1. AgAlS2 (R-3m), +2% biaxial strain in the (0001) plane: PBEsol mean atomic volume 19.9 A^3/atom [measured: unstrained AgAlS2 (P3m1): volume = 18.14 Å³/atom (diffraction)]
2. AuBS2 (P21): PET-OMAD-S (machine-learned potential) (remark: without LO-TO splitting) highest phonon wavenumber at q = 0 (without LO–TO splitting) 782 cm-1
3. Cs2GeF2Cl4 (I4/mmm): HSE06 computed E_g 4.56 eV
4. tetragonal Pt₄Co (I4/m): PBEsol mean atomic volume 14.3 A^3/atom
5. RuGeSi (P-62m): PET-OMat-S (machine-learned potential) (remark: doubtful: the cell is unstable against strain in DFT) K_0 142 GPa
6. orthorhombic Ag₂Ni₃La (Cmmm), using the LaNi₃Cu₂ cell parameters: LDA (VWN) computed E_g 0.00 eV
7. orthorhombic CsBrF₂ (Pnnm), under biaxial strain of +0.5% in the (010) plane: PBEsol (remark: without LO-TO splitting) highest phonon wavenumber at q = 0 (without LO–TO splitting) 450 cm-1
8. CaAuP (P63/mmc): r2SCAN mean atomic volume 20.8 A^3/atom [measured: volume = 20.47 Å³/atom (diffraction)]
9. hexagonal Sc₂CSb (P6₃/mmc): HSE06 K_0 109 GPa
10. tetragonal ordered Sn₀.₁Si₀.₉ (I-4): PBEsol (remark: doubtful) average electron effective mass 0.25 m_e
11. tetragonal In₄PAsN₂ (P-42m): HSE06 computed E_g 0.00 eV
12. tetragonal ScAg₂Ge (P4/mmm): PET-OMat-S (machine-learned potential) mean atomic volume 18.7 A^3/atom
13. tetragonal NbIn₂CsTe₄ (I-42m): LAK (remark: doubtful: it includes the strain energy of another functional's geometry) formation energy from the elements -0.58 eV/atom
14. hexagonal ZnBaCO₃F₂ (P6₃/m): HSE03 computed smallest valence-to-conduction band gap at the same k-point 6.880 eV
15. orthorhombic AlGa₂In₃As₆ (Pmm2): PET-OMat-S (machine-learned potential) K_0 54 GPa
16. Ga2Al2PAs3 (Fmm2), +1.5% biaxial strain in the (001) plane: r2SCAN longest center-to-vertex distance in the P coordination polyhedron 2.398 Å, ε_⊥ (normal to the (001) plane) -1.379 %
17. AlInSbBi (Pmm2): HSE06 mean atomic volume 33.5 A^3/atom
18. Rb4PdPtSe4 (C2/m): HLE16 average electron effective mass 0.87 m_e
19. tetragonal Cu₅Zn (P4/mmm): PBEsol electron-phonon resistivity at 300 K 2.6 μΩ·cm
20. monoclinic ZnCdMgTeSe₂ (Pm): DSH+SOC computed E_g 2.33 eV
21. Ca3SiF2 (Cmcm): PET-MAD-S 1.6 (machine-learned potential) formation energy from the elements -2.32 eV/atom
22. A15 AuZr₃: optB88-vdW mean density of states in a window of roughly ±0.2 eV centred on E_F 1.077 states/eV per atom
23. cubic CoPtSi (F-43m), using the PtPdSi cell parameters: TM mean density of states in a window of roughly ±0.2 eV centred on E_F 0.585 states/eV per atom, average Fermi velocity 5.167 10⁵ m/s, largest on-site spin moment 0.028 μ_B
24. rhombohedral CuLiF₂ (R-3m): PBEsol formation energy from the elements -2.01 eV/atom